First-principles data

Crystal	Symmetry	System	Theory	Remark	Result	measured
Ga2Se3	I41md	+2.4% biaxial strain in the (001) plane	r2SCAN	-	volume 29.2 Å³ per atom	unstrained Ga2Se3 (Cc): volume = 24.56 Å³/atom (diffraction)
2H-zinc monoselenide	-	-	PBEsol	doubtful	static dielectric constant 10.0	ZnSe (F-43m): static permittivity = 9.1 (clamped)
Mg₂LaBa	P4/mmm	-	HSE06	-	formation energy -0.06 eV per atom	-
W₃Zr₃Ge₂Si	P6̄2m	-	MACE-MPA-0 (machine-learned potential)	-	bulk modulus 183 GPa	-
ZrSc₂CaO₆	R3̄	-	MS1	doubtful	hole mass (harmonic mean over directions) 2.677 m_e	-
InZnAgMn	P4mm	[110] axis strained by -2.25%, remaining dimensions unchanged	PBEsol	doubtful: it relaxed to a cell whose proportions differ from the given one's by over 8%	lowest optical phonon at the zone centre (negative if imaginary) 75.82 cm⁻¹	-
NbAg4	I4/m	-	r2SCAN	-	lowest optical phonon at the zone centre (negative if imaginary) 112.8 cm⁻¹	-
1T-tantalum(IV) selenide	-	uniaxial strain ∥ [112̄0]: -1.6%	rev-vdW-DF2	-	lowest optical phonon at the zone centre (negative if imaginary) 150.9 cm⁻¹	-
Mn₃FeB₂	Fmm2	under biaxial strain of -1% in the (001) plane	LDA	-	density of states within about 0.2 eV of the Fermi level 0.866 states/eV per atom; energy relative to the unstrained cell 2.339 meV/atom; mean in-plane stress, positive in tension -4.592 GPa	-
ZrTi₂Sr₃O₉	P3̄m1	under biaxial strain of -1.2% in the (0001) plane	r2SCAN	-	lattice constant a 5.563 Å; lattice constant c 6.982 Å; density 5.269 g/cm³; mean distance to the nearest neighbour 2.112 Å; shortest distance from Ti to its first shell of neighbours 1.930 Å; longest distance from Ti to its first shell of neighbours 1.963 Å	-
SnGe₅N₈	F4̄3m	under biaxial strain of -1.6% in the (001) plane	r2SCAN	-	theoretical smallest direct gap 2.365 eV	-
HfAg₂Cl₆	P3̄1m	-	PET-OMAD-S+D3(BJ) (machine-learned potential)	-	bulk modulus 22 GPa	-
NbZrGe₂Sb₂	P4mm	-	BEEF-vdW	-	density of states within about 0.2 eV of the Fermi level 0.302 states/eV per atom	-
Ni₄Nb₄SiGe₃	I4mm	-	PBEsol	-	lowest optical phonon at the zone centre (negative if imaginary) 110.3 cm⁻¹	-
ZnAuAgGeTe₄	I4̄	-	r2SCAN	-	lowest optical phonon at the zone centre (negative if imaginary) 20.02 cm⁻¹	-
ZnInAlSe2S2	C2	-	r2SCAN	-	formation energy -0.95 eV per atom	-
BAlAs2	Pmm2	-	DD-RSH-CAM	-	theoretical smallest direct gap 0.881 eV	-
Hf₂TiCN₂	I4mm	-	PBEsol	-	volume 11.1 Å³ per atom	-
Al₂Pt₂Ir	P3̄m1	-	r2SCAN+rVV10	-	formation energy -0.85 eV per atom	-
L12 GaFe₃	Pm3̄m	[001], [110] shear strain component = +3%	PET-OMat-S (machine-learned potential)	-	energy relative to the unstrained cell 3.767 meV/atom; shear stress 3.310 GPa	-
Mg₂SnTl₂Te₄	C2/m	-	HSE06	-	theoretical band gap 1.08 eV	-
ZnAlV₆	Amm2	using the V₆AlSn cell parameters	HSE06	-	density of states within about 0.2 eV of the Fermi level 0.657 states/eV per atom	-
SnCo₂Si₂	P3̄m1	-	PET-OMAD-S (machine-learned potential)	-	volume 13.7 Å³ per atom	-
MnAg₂GeS₄	I4̄	-	r2SCAN+rVV10	-	volume 21.7 Å³ per atom	-
LaIn₂BiTe₆	Cm	-	optB88-vdW	doubtful	hole mass (harmonic mean over directions) 0.380 m_e	-
ZnScAl₂	F4̄3m	-	PBEsol	doubtful: the cell is unstable against strain in DFT	elastic constant C11 47.24 GPa; elastic constant C12 94.85 GPa; elastic constant C44 36.31 GPa	-
GaMg₃La₄	R3̄m	-	BEEF-vdW	-	density of states within about 0.2 eV of the Fermi level 1.143 states/eV per atom	-
AlSr₂AsO₆	Fm3̄m	-	PET-MAD-S 1.6 (machine-learned potential)	-	shear modulus (Hill average) 138.0 GPa; Young's modulus (Hill average) 331.6 GPa; Poisson's ratio (Hill average) 0.202; longitudinal speed of sound in a polycrystal 7.996 km/s; transverse speed of sound in a polycrystal 4.888 km/s; elastic Debye temperature 728.5 K	-
Bi₂MnTiBaO	Pmmm	-	r2SCAN	doubtful	density of states within about 0.2 eV of the Fermi level 0.437 states/eV per atom; spin polarisation near the Fermi level 4.97 %; largest spin moment on one atom 3.836 μB	-
Na2CdOTe	P4/mmm	-	HSE06	-	onset of strong absorption (10 per μm) 2.413 eV; reflectance at 589 nm 22.13 %; refractive index at 589 nm 2.713; extinction coefficient at 589 nm 0.385; refractive index at 193 nm 1.764; extinction coefficient at 193 nm 1.925	-
AlBN₂	Cm	under biaxial strain of +0.5% in the (100) plane	MN15	-	theoretical band gap 5.72 eV	-
RhTa₂	I4/mcm	using the Ta₂Co cell parameters	SCAN	-	density of states within about 0.2 eV of the Fermi level 0.593 states/eV per atom	-